1. Ti2ZnSn in Pmmm: PET-OMAD-S (machine-learned potential) volume 16.7 Å³/atom
2. Ta3Nb5N8 in P3m1: DFT-PBEsol density of states within about 0.4 eV of the Fermi level 0.105 states/eV per atom
3. CrSBr (chromium sulfur bromide) in Pmmn, #59, sheet, thickness of 2 layers: rev-vdW-DF2 ionization energy 5.88 eV
4. ordered Cd0.25Hg0.75Se in P-43m, #215: PET-OMat-S (machine-learned potential) volume 30.6 Å³/atom
5. ordered W0.5Mo0.5B2 in R3m, #160, carbon atom occupying a boron lattice site (C_B) (site 3 of 4), 6.25% C substitution: DFT (LDA) lattice constant a 2.967 Å, lattice constant c 20.92 Å, mean distance from the doped site to its 3 nearest neighbours 1.680 Å, change in volume per atom -0.671 %
6. GeNi2Pt2Si3 in Pm, #6: revTPSS (remark: doubtful: it includes the strain energy of another functional's geometry) energy of mixing from Pt4GeSi3 and Ni4GeSi3 in the Pm structure 20.92 meV/atom
7. CoNiSi2 in Pmn21, (010) surface, 15.5 Å film: DFT-r2SCAN work function 5.01 eV
8. Al2GaMg6O12Sc in Pm, #6: RPBE (remark: doubtful: it includes the strain energy of another functional's geometry) formation energy -2.44 eV/atom
9. ordered Si0.5Ge0.4375Sn0.0625 in Cm, #8, neutral tin antisite on the silicon site (Sn_Si) (site 5 of 8), 48 atoms per supercell, pure elements as reference: PET-OMat-S (machine-learned potential) formation energy 0.33 eV
10. ordered NbS0.75Se1.25 in P3m1, #156, chlorine atom occupying a selenium lattice site (Cl_Se) (site 5 of 5), 1-in-15 replacement: DFT (LDA) (remark: doubtful) density of states within about 0.4 eV of the Fermi level 0.683 states/eV per atom
11. AgPb(110) in Pm-3m, #221, 12.9 Å thick film: revPBE density of states within about 0.2 eV of the Fermi level 0.370 states/eV per atom
12. cubic boron phosphide(110), 11.3 Å thick film: DFT-PBE calculated smallest direct gap 1.113 eV; vs measured: BP (F-43m): smallest direct gap = 4.25 eV (film, photo- and electroreflectance)
13. ordered InBr0.5I0.5(010) in Amm2, #38, 9.3 Å thick film: DFT (LDA) electron affinity 3.87 eV
14. FeSi-type AuBe, indium atom occupying a gold lattice site (In_Au), 12.5% In substitution: DFT-PBEsol density of states within about 0.4 eV of the Fermi level 0.184 states/eV per atom
15. ordered InTe0.5Se0.5 in Cm, #8, sheet, number of layers: 1: MACE-MPA-0+D3(BJ) (machine-learned potential) cleavage energy 0.29 J/m2
16. AlInO3 in C2/m, #12: DFT-PBEsol formation energy -2.36 eV/atom